Simulation summary

TiSnPtS6 in R3, +1% biaxial strain in the (0001) plane by HSE06+D3 => calculated min. direct gap 1.754 eV, mh* (harmonic average over directions) 0.968 mₑ, energy relative to the unstrained structure 1.797 meV atom⁻¹, mean in-plane stress (negative in compression) 1.496 GPa
LaYO3 in R-3, at 9 GPa by r2SCAN => calculated min. direct gap 4.888 eV
BaSc4O7 in Pmn21, on the lattice of BaGa4O7 by PBE0 => calculated min. direct gap 6.738 eV, 50th-percentile optical transition energy 10.75 eV
C4H6N4O3Se2 in P-1 by HSE06+D3(BJ) => calculated min. direct gap 4.304 eV
6H-zinc sulfide in P63mc by MN12-SX => calculated min. direct gap 3.130 eV [measured: band gap 3.84 eV (6H)]
BaPbSnO4 in Cmc21 by r²SCAN0 => calculated min. direct gap 5.407 eV
Ge5SnS5Te in P3m1 by BEEF-vdW (remark: doubtful: the gap is so narrow that the bands may be crossed or inverted) => calculated min. direct gap 1.079 eV
sodium hexafluorotantalate in P42/mcm by DD-r²SCANH => calculated min. direct gap 12.09 eV
Sn3SiS4Se4 in P2/m by rev-vdW-DF2 => calculated min. direct gap 0.802 eV
KZnAs in P63/mmc by r2SCAN => calculated min. direct gap 0.843 eV
C4H5N3O2 in P1, at 1 GPa by HSE12 => calculated min. direct gap 3.425 eV
vanadium pentoxide in Pnma by HSE06 => calculated min. direct gap 3.692 eV, 50th-percentile optical transition energy 7.358 eV [measured: V2O5 (Pmmn): smallest direct gap 2.3 eV (powder, diffuse reflectance)]
Ca4TeSF4 in Cmmm, +2.4% uniaxial strain along [010] by B3PW91 => calculated min. direct gap 3.992 eV, 50th-percentile optical transition energy 7.203 eV
MgSnH6 in P312 by HSE06 => calculated min. direct gap 2.014 eV, arithmetic mean of the Voigt and Reuss shear moduli 25.56 GPa, E_VRH 60.88 GPa, elastic stiffness constant C11 58.12 GPa, elastic stiffness constant C12 17.44 GPa, elastic stiffness constant C13 16.47 GPa
Mg5SSeTe3 in R3m, -2.4% uniaxial strain along [1-100] by HSE06 => calculated min. direct gap 2.385 eV, energy relative to the unstrained structure 2.334 meV atom⁻¹, uniaxial stress (tension positive) -1.011 GPa
C4H5N3O5 in P-1, at 2 GPa by HSE06+D3(BJ) => calculated min. direct gap 3.583 eV
KHSe in Cc by B3PW91 => calculated min. direct gap 4.238 eV, 50th-percentile optical transition energy 8.852 eV
β-lithium orthotantalate in C2/c, -3% uniaxial strain along [100] by HSE12 => calculated min. direct gap 6.782 eV [measured: unstrained Li3TaO4 (C2/c): smallest direct gap 4.85 eV (diffuse reflectance)]
LiBrF6 in R-3m by PBEsol => calculated min. direct gap 3.465 eV
silver arsenate in R3c by HSE06 (remark: doubtful) => calculated min. direct gap 1.423 eV [measured: Ag3AsO4 (P-43n): band gap 1.55 eV (powder, diffuse reflectance)]
C18H12P4 in P-1, at 1 GPa by rev-vdW-DF2 => calculated min. direct gap 0.807 eV
C6H10Br2HgN2S4 in P-1, at 6 GPa by HSE06+D3 => calculated min. direct gap 3.804 eV
YBO2Se in Cmc21, +2.4% uniaxial strain along [010], other dimensions held by SCAN => calculated min. direct gap 3.251 eV
Mg3WN4 in C2/m by HSEsol => calculated min. direct gap 3.659 eV
orthorhombic potassium niobate, +3% shear strain between [001] and [100] by HSE06 (remark: doubtful: the cells may differ in a second way, such as a distortion that only some of them made, so their differences needn't come from the stated change) => calculated min. direct gap 4.620 eV
ZrRuFeGe in F-43m by optPBE-vdW (remark: doubtful: the gap is so narrow that the bands may be crossed or inverted) => calculated min. direct gap 0.085 eV
La2PAs in P4/mmm by r²SCAN+D4 (remark: doubtful: the gap is so narrow that the bands may be crossed or inverted) => calculated min. direct gap 0.059 eV
Ruddlesden-Popper Ba2ZrO4 in I4/mmm, +4.5% shear strain between [001] and [100] by HSE06 => calculated min. direct gap 4.784 eV, energy relative to the unstrained structure 5.090 meV atom⁻¹, shear stress σs 2.156 GPa
Sr2CaCoS6 in P21/c, spins alternating (001) planes by HSEsol => calculated min. direct gap 0.397 eV, largest local magnetic moment (spin contribution) 1.597 μ_B
guanajuatite (bismuth selenide), +1.5% biaxial strain in the (001) plane by PBEsol => calculated min. direct gap 0.887 eV [measured: unstrained Bi2Se3 (tetradymite, R-3m): band gap 0.27 eV (298 K)]
C21H12OS2 in P2/c by BEEF-vdW => calculated min. direct gap 1.082 eV
HfAl2F8 in C2/m by PBEsol => calculated min. direct gap 2.612 eV